| compound | symmetry | system | functional | calculated band gap [eV] | experiment |
|---|---|---|---|---|---|
| GeSi4 | R-3m | -1.5% biaxial strain in the (0001) plane | hybrid DFT (HSE06) | 1.04 | Si0.8Ge0.2 (alloy, amorphous): optical gap = 1.62 eV (film, hydrogenated (a-Si1-xGex:H), glow discharge) |
| CaBaSb$_{4}$ | Pm | +0.8% biaxial strain in the (001) plane | DFT (PBE) | 0.00 | - |
| AlIn$_{2}$N$_{3}$ | Immm | - | hybrid DFT (HSE06) | 1.98 | - |
| SnTiPb$_{2}$O$_{6}$ | P4/mmm | - | DFT (r2SCAN) | 2.15 | - |
| HfZrTi2N4 | Pmm2 | - | PW91 | 0.00 | - |
| CuGaCl4 | Cmmm | at 6 GPa | hybrid DFT (HSE06) | 1.73 | - |
| Cu$_{6}$Au | R$\bar{3}$m | -0.5% uniaxial strain along [0001] | RPBE | 0.00 | - |
| tetragonal GeO$_{2}$ | - | - | HSE06@PBE | 2.96 | band gap = 4.68 eV (rutile, 10 K, optical absorption) |
| TiSnSr$_{2}$O$_{6}$ | Fm$\bar{3}$m | at 15 GPa | DFT (PBE) | 3.41 | - |
| AlB3N3P | Pmm2 | at 3 GPa | HSE06@PBE | 1.99 | - |
| SnSSe | P$\bar{3}$m1 | - | HSEsol | 1.13 | SnSSe (alloy, P-3m1): band gap = 1.59 eV (nanostructure, diffuse reflectance) |
| BaTi2O5 | C2 | -3.6% biaxial strain in the (100) plane, other dimensions held | PBEsol+U | 2.29 | BaTi2O5 (C2): optical gap = 3.4 eV (roughly, at an unstated temperature, from the optical absorption edge, on a single crystal) |